Calculated properties

Al4As3Sb (space group Cm), (010) surface, 10.4 Å film by DFT-PBE => surface energy σ 0.6 J/m²
rhombohedral PbSi9 (space group R3m) by DFT-PBE => mean atomic volume 22 Å3/atom
HfTaPtSe6, isolated sheet by DFT-r2SCAN => workfunction 4.6 eV
orthorhombic caesium triiodide (CsI3) (space group Pnma), (001) surface plane, 15.1 Å film by PBE+D3(BJ) (remark: doubtful: it includes the strain energy of another functional's geometry) => surface energy σ 0.2 J/m²
Ni2InSn (space group Fm-3m) by DFT-PBE => calculated band gap 0.0 eV
metallic silver (Ag), neutral H interstitial (H(i)), 27-atom cell by PBE+D3 (remark: doubtful: the k-mesh, or the interpolation on it, may be too coarse) => electronic density of states near the Fermi level (within about 0.4 eV) 0.253 states/eV per atom
rhombohedral NaHFCl(11-20) (space group R3m), 10.2 Å film by DFT-PBE => calculated band gap 4.8 eV
TaGe2 (space group P6222), (0001) surface, 4.5 Å film by DFT-PBEsol => workfunction 4.4 eV
tetragonal HfTaC2 (space group P-4m2) by DFT-PBEsol => compression modulus 203 GPa
wurtzite carborundum(10-10), 13.4 Å film, hydrogen-capped by DFT-r2SCAN => CBM depth below vacuum 2.1 eV
orthorhombic CoSBr (space group Pmmn), isolated sheet, 2 layers by rVV10 => electronic density of states near the Fermi level (within about 0.2 eV) 0.295 states/eV per atom
tetragonal TiAg(100) (space group P4/nmm), 7.1 Å film by EAM (force field) => surface energy σ 1.3 J/m²
orthorhombic Pt2GaSb(100) (space group Pmn2_1), 3.8 Å film by WC (remark: doubtful: it includes the strain energy of another functional's geometry) => surface energy σ 1.1 J/m²
triclinic WReSe4 (space group P-1), isolated sheet, 1 layer by PBE+D3(BJ) => mean nearest-neighbour distance 2.520 angstrom, distance between the outermost atomic planes 3.824 angstrom, a 6.604 angstrom, lattice parameter b 6.700 angstrom
MoSSe (space group P-6m2), neutral H interstitial, 24-atom cell by PBE+D3(BJ) => largest displacement magnitude among host-lattice atoms 0.054 angstrom
monoclinic In2Ga2Te2SeS (space group Cm) by PBEsol+D3(BJ) (remark: doubtful: it includes the strain energy of another functional's geometry) => energy of mixing ΔE_mix (reference states: In4Te2SeS and Ga4Te2SeS, both in space group Cm) 3.420 meV per atom
molybdenum(IV) selenide (MoSe2), Mo-site vanadium in a sheet, 8.33% V by SCAN => workfunction 5.6 eV
tetragonal TiNbRuAl2(110) (space group I4mm), 6.5 Å film by DFT-r2SCAN => surface energy σ 1.9 J/m²
hexagonal Si2GeSn (space group P-6m2), Sn-site Pb (PbSn), 1 in 8 by DFT (LDA) (remark: doubtful: it includes the strain energy of another functional's geometry) => ΔE_sub 0.5 eV
monoclinic VSn2S3Se3 (space group Cm) by PBE+D3(BJ) => electronic density of states near the Fermi level (within about 0.2 eV) 0.475 states/eV per atom, near-EF spin polarization 64.33 %, maximum local spin moment 1.118 μ_B
Sc2InN3 (space group P-3m1), (10-10) surface, 11.2 Å film by DFT-PBEsol => CBM depth below vacuum 3.4 eV
hexagonal niobium(IV) selenide (NbSe2) (space group P6_3/mmc), isolated sheet, 3 layers by r²SCAN+D3(BJ)-ATM => workfunction 5.7 eV [expt.: NbSe2 (P63/mmc): work function = 5.9 eV]
tetragonal TiMoC (space group I-4m2), C-site N (NC) (next to 2 Mo and 4 Ti), 25% N by SCAN => electronic density of states near the Fermi level (within about 0.4 eV) 0.626 states/eV per atom
Al4AsP3O16 (space group I-4) by MACE-MPA-0+D3(BJ) (machine-learned potential) => mean atomic volume 16 Å3/atom